Simulation summary

crystal	symmetry	case	method	remark	result	measured
Pb5SSe3Te	Cm	-	GW (G0W0@r2SCAN)	doubtful: the cells may differ in a second way, such as a distortion that only some of them made, so their differences needn't come from the stated change	calculated widest gap in the density of states around E_F 0.908 eV; calculated E_gap (HOMO-LUMO) 0.908 eV	-
Zn2GeSi2O8	C2/m, no. 12	neutral O vacancy (next to 3 Si and 1 Zn), calculated in a cell of 39 atoms	PBEsol+D3(BJ)	-	calculated widest gap in the density of states around E_F 2.211 eV; calculated E_gap (HOMO-LUMO) 2.211 eV	-
Cd2Zn4SSe5	Cm, no. 8	Hg-on-Zn substitution (site 4 of 4), substitution level 1/12	HSE06	-	calculated widest gap in the density of states around E_F 1.873 eV; calculated E_gap (HOMO-LUMO) 1.873 eV	-
wurtzite-stannite Ag2ZnSiS4	-	Ga-on-Si substitution, substitution level 1/4	HSE06	-	calculated widest gap in the density of states around E_F 2.404 eV; calculated E_gap (HOMO-LUMO) 0.000 eV	undoped Ag2ZnSiS4 (Pc): optical gap = 3.28 eV
Mg2SiO4	Cmc21, no. 36	-	r2SCAN+rVV10	-	calculated widest gap in the density of states around E_F 5.772 eV; calculated E_gap (HOMO-LUMO) 5.772 eV	Mg2SiO4 (forsterite, Pnma): band gap = 8.8 eV
Al6C3N2	R-3m, no. 166	-	HISS	-	calculated widest gap in the density of states around E_F 0.809 eV; calculated E_gap (HOMO-LUMO) 0.809 eV	-
Sc2S3	Fddd	-	DSH	-	calculated widest gap in the density of states around E_F 2.461 eV; calculated E_gap (HOMO-LUMO) 2.461 eV	band gap = 2.8 eV
BaCuBiSe3	P-1	-	HSE06	-	calculated widest gap in the density of states around E_F 1.456 eV; calculated E_gap (HOMO-LUMO) 1.456 eV	-
Ag5Hg4P8Cl5	C2/m, no. 12	neutral interstitial Cu atom, calculated in a cell of 44 atoms	r²SCAN	-	calculated widest gap in the density of states around E_F 0.910 eV; calculated E_gap (HOMO-LUMO) 0.000 eV	-
Te4O9	R-3	Bi substituting for Te (6-fold site), 1 in 8	HSE06+D3(BJ)	-	calculated widest gap in the density of states around E_F 2.180 eV; calculated E_gap (HOMO-LUMO) 0.000 eV	-
Ga3Al2B3P8	P222, no. 16	-	MGGAC	-	calculated widest gap in the density of states around E_F 1.546 eV; calculated E_gap (HOMO-LUMO) 1.546 eV	-
AuGaSe2	P42/m, no. 84	neutral Ga vacancy, calculated in a cell of 32 atoms	r2SCAN+D3(BJ)	-	calculated widest gap in the density of states around E_F 1.101 eV; calculated E_gap (HOMO-LUMO) 0.000 eV	-
BeSe	P4/nmm, no. 129	Sb-on-Se substitution, substitution level 1/16	r2SCAN50	doubtful: a hybrid seldom loses a moment, so this one has probably kept a false state from its start	calculated widest gap in the density of states around E_F 3.642 eV; calculated E_gap (HOMO-LUMO) 0.000 eV; net magnetic moment of the simulation cell (spin only) 0.000 Bohr magnetons; largest local magnetic moment (spin contribution) 0.000 Bohr magnetons	undoped BeSe (adamantine, F-43m): band gap = 4.3 eV (300 K)
Ba2Bi2S5	C2/m, no. 12	neutral S vacancy (site 2 of 3), calculated in a cell of 36 atoms	DD-r2SCANH+SOC	-	calculated widest gap in the density of states around E_F 0.906 eV; calculated E_gap (HOMO-LUMO) 0.906 eV	-
kesterite Cu2ZnSnS4	-	Te-on-Zn substitution, substitution level 1/4	HSE06	-	calculated widest gap in the density of states around E_F 1.034 eV; calculated E_gap (HOMO-LUMO) 1.034 eV	-
InGa3Al2As6	P1, no. 1	-	HSE06	-	calculated widest gap in the density of states around E_F 1.250 eV; calculated E_gap (HOMO-LUMO) 1.250 eV	-
In2GaN3	P31m	neutral In-on-Ga antisite, 36-atom cell	LDA	-	calculated widest gap in the density of states around E_F 0.240 eV; calculated E_gap (HOMO-LUMO) 0.240 eV	-
K2LiBO3	C2	neutral K vacancy (14-fold site), 28-atom cell	PBEsol	-	calculated widest gap in the density of states around E_F 3.879 eV; calculated E_gap (HOMO-LUMO) 0.000 eV	-
CsIO3	Pmn21, no. 31	-	B1WC	-	calculated widest gap in the density of states around E_F 4.429 eV; calculated E_gap (HOMO-LUMO) 4.429 eV	CsIO3 (R3m): band gap = 4.2 eV (powder)
chalcopyrite CuInTe2	-	Zr-on-In substitution, substitution level 1/10	DD-PBE0	doubtful	calculated widest gap in the density of states around E_F 0.588 eV	undoped CuInTe2 (chalcopyrite, I-42d): band gap = 0.95 eV (298 K)
KMgTlSiTe4	I222, no. 23	Ag-on-Mg substitution, substitution level 1/4	AM05	doubtful: the moment doesn't fit the electron count, so bands are partly filled on this k-mesh	calculated widest gap in the density of states around E_F 1.369 eV; calculated E_gap (HOMO-LUMO) 0.000 eV	-
BaHfS3	Cmmm	Se substituting for S (6-fold site), 1 in 18	r2SCAN+D3(BJ)	-	calculated widest gap in the density of states around E_F 1.148 eV; calculated E_gap (HOMO-LUMO) 1.148 eV	-
calciotantite (CaTa4O11)	-	Nb-on-Ta substitution (site 2 of 2), substitution level 1/8	HSE06	-	calculated widest gap in the density of states around E_F 4.933 eV; calculated E_gap (HOMO-LUMO) 4.933 eV	undoped CaTa4O11 (P6322): band gap = 4.5 eV (optical transmission)
MgGaAlO4	C2/m, no. 12	neutral Ga vacancy, calculated in a cell of 42 atoms	TASK	-	calculated widest gap in the density of states around E_F 5.528 eV; calculated E_gap (HOMO-LUMO) 0.075 eV	-